Computed values

Compound	Space group	Case	measured	Theory	Result
KBaCePaO6	F-43m	-	-	r²SCAN+rVV10	average volume per atom 17.0 Å^3/atom
bismuth vanadate	Cc	NSP calculation	-	r²SCAN+D3	ΔEf -2.07 eV atom⁻¹
lithium orthoniobate	C2	-	Li3NbO4 (C2/m): volume = 9.48 Å³/atom (300 K, diffraction)	PBE0	average volume per atom 9.2 Å^3/atom
BaPb3S4	R3m	-	-	r²SCAN+rVV10	average volume per atom 28.4 Å^3/atom
TiBeB	Imma	-	-	r²SCAN+rVV10	crystal density 3.83 g/cm^3; formation energy with respect to competing phases 40 meV per atom; cohesive energy of the solid 5.69 eV atom⁻¹; D(EF) 0.31 per eV per atom
Sr2ZrO3	Immm	-	-	r²SCAN	net spin moment 0.00 μ_B/atom
tetragonal YNbO4	I41/a	-	YNbO4 (monoclinic fergusonite, C2/c): band gap = 4.56 eV (powder, 300 K, diffuse reflectance)	HSE	calculated band-gap energy 5.45 eV
Au2GaAl3	P-4m2	-	-	GGA-PBEsol	net spin moment 0.00 μ_B/atom
clinopyroxene ZnSiO3	C2/c	-	-	r²SCAN	ion-clamped dielectric constant 3.08
bismuth arsenate	P2_1/c	-	density = 7.14 g/cm³ (monoclinic, 298 K)	r²SCAN	crystal density 7.14 g/cm^3; formation energy with respect to competing phases -135 meV per atom; cohesive energy of the solid 4.18 eV atom⁻¹
Ba5Zr2O9	P2/c	temperature: 300	-	Boltzmann equation in PET-MAD, on a structure that the potential relaxed and DFT didn't	average lattice thermal conductivity at 300 K from the Boltzmann transport equation with a machine-learned potential 1.34 W/(m·K); lattice thermal conductivity along the most conductive direction at 300 K from the Boltzmann transport equation with a machine-learned potential 1.71 W/(m·K); lowest directional lattice thermal conductivity at 300 K from the Boltzmann transport equation with a machine-learning interatomic potential 1.07 W/(m·K); MLIP-based Boltzmann-transport lattice thermal conductivity anisotropy (highest/lowest direction) at 300 K 1.59; MLIP-BTE average κ_lat at 300 K with no isotope scattering 1.34 W/(m·K); average phonon linewidth-to-frequency ratio at 300 K from the Boltzmann transport equation with a machine-learned interatomic potential 6.4 %
Sr3Bi2Te2S4	R-3m	-	-	r²SCAN+rVV10	mean relative phonon linewidth at 300 K (BTE, r2SCAN) 1.7 %; κ-weighted median phonon MFP (r2SCAN, BTE, 300 K) 24.5 nm; r2SCAN-BTE orientationally averaged lattice thermal conductivity at 300 K in the isotopically pure limit 2.29 W/(m·K)
Li2Si6O13	Cc	-	-	r²SCAN+rVV10	average volume per atom 13.5 Å^3/atom
Y3ThCoC3	Imm2	-	-	GGA-PBEsol	PBEsol (∂P/∂T)_V at 300 K 2.16 MPa/K; abs((∂p/∂T)_V) (PBEsol, 300 K) 2.16 MPa/K
Pm2GeBr2	R-3m	-	-	scattering in proportion to the density of states in r²SCAN with spin-orbit coupling	undoped Seebeck coefficient at 600 K (scattering rate proportional to the DOS) -216 μV/K; n-type Seebeck coefficient S (n = 10²⁰ cm⁻³, T = 600 K, scattering rate ∝ DOS) -218 μV/K; Seebeck coefficient at 600 K and a hole concentration of 10²⁰ cm⁻³ (scattering rate proportional to the DOS) 120 μV/K
SrMg2Sb2	P-3m1	-	-	r²SCAN	ΔEf -0.94 eV atom⁻¹